Computed values

Compound, Space group, System, measured, Method, Remark, Result
Cd6ZrO8, "Fm-3m, No. 225", -, -, PBEsol+U+D3(BJ)-ATM, -, lowest zone-center optical phonon frequency (negative if imaginary) 53.11 cm^-1
ordered Hg0.5Zn0.5Se0.75Te0.25, "R3m, No. 160", -, -, DFT-r2SCAN, without LO-TO splitting, ω_max(Γ) 220 cm^-1
Cu3Au2Sn, "C2/m, No. 12", -, -, r²SCAN-L, -, mean density of states in a window of roughly ±0.2 eV centred on E_F 0.305 states/eV per atom
Fe6ZnGe, P4/mmm, +0.8% biaxial strain in the (001) plane, -, AM05, -, magnetic moment 1.76 μ_B/atom
SrMn2Cl6, "P-31m, No. 162", -, -, DFT-PBEsol, -, magnetic moment 1.11 μ_B/atom
LaOBr, P4/nmm, -, "a = 4.162, c = 7.381 Å (tetragonal layered, powder XRD), density = 6.11 g/cm³ (PbFCl type, X-ray density from lattice constants, X-ray diffraction)", DFT-r2SCAN, -, lattice parameter along the a axis 4.141 Å; cell parameter along the c axis 7.654 Å; theoretical density 5.940 g cm⁻³; average nearest-neighbor distance 2.698 Å
ZrAuAl, P-6m2, -, -, DFT-PBEsol, -, bulk modulus K 138 GPa
ScAl5N6, "P-4m2, No. 115", -, -, DFT (LDA), doubtful: it includes the strain energy of another functional's geometry, formation enthalpy -1.67 eV per atom